DFT results

barium metavanadate (No. 21), Nb at the vanadium position (site 1 of 2), 1/6 substitution / HSE06 / calculated widest band gap in the vicinity of the Fermi level 4.499 eV / calculated occupied-unoccupied gap 4.499 eV
silica (No. 1) / HSE06 / calculated widest band gap in the vicinity of the Fermi level 7.569 eV / calculated occupied-unoccupied gap 7.569 eV [observed: SiO2 (amorphous, fused silica): band gap 9.0 eV (298 K)]
MgCd2Zn4Te7 (R3m), neutral O interstitial, 42-atom cell / HSE06 / calculated widest band gap in the vicinity of the Fermi level 1.809 eV / calculated occupied-unoccupied gap 1.809 eV
ordered Hg0.25Zn0.75Se (No. 31), Cd at the Hg position, 1/4 substitution / HSE06 / calculated widest band gap in the vicinity of the Fermi level 1.769 eV / calculated occupied-unoccupied gap 1.769 eV
cadmium mercury telluride Cd4Hg3Te7 (No. 1), neutral Hg vacancy defect (site 3 of 3), 28 atoms/cell / r2SCAN / calculated widest band gap in the vicinity of the Fermi level 0.665 eV / calculated occupied-unoccupied gap 0.000 eV
Ge4Si3 (No. 8) / vdW-DF-cx / calculated widest band gap in the vicinity of the Fermi level 0.572 eV / calculated occupied-unoccupied gap 0.572 eV
Al2B10Ga3P15 (No. 1), far configuration / SOGGA / calculated widest band gap in the vicinity of the Fermi level 0.504 eV / calculated occupied-unoccupied gap 0.504 eV
Pb7S6Se (No. 148), neutral S vacancy defect, 28 atoms/cell / GW (G₀W₀@r²SCAN) / calculated widest band gap in the vicinity of the Fermi level 0.620 eV / calculated occupied-unoccupied gap 0.620 eV
β-silver aluminate, Au at the Ag position, 1/8 substitution / r²SCANh / calculated widest band gap in the vicinity of the Fermi level 2.185 eV / calculated occupied-unoccupied gap 2.185 eV [observed: undoped AgAlO2 (Pna21): band gap 2.8 eV (powder)]
M-YTaO4 (C2/c), Te substituting for Ta, 1 in 4 / HISS (remark: doubtful) / calculated widest band gap in the vicinity of the Fermi level 2.453 eV [observed: undoped YTaO4 (C2/c): band gap 5.0 eV (transmittance)]
chalcopyrite AgInS2 (I-42d) / mTASK / calculated widest band gap in the vicinity of the Fermi level 1.714 eV / calculated occupied-unoccupied gap 1.714 eV [observed: band gap 1.87 eV (chalcopyrite, direct)]
ordered Sn0.5Si2.5N4 (No. 6), B at the Si position (site 5 of 5), 1/10 substitution / GW (G₀W₀@r²SCAN) / calculated widest band gap in the vicinity of the Fermi level 3.062 eV / calculated occupied-unoccupied gap 1.004 eV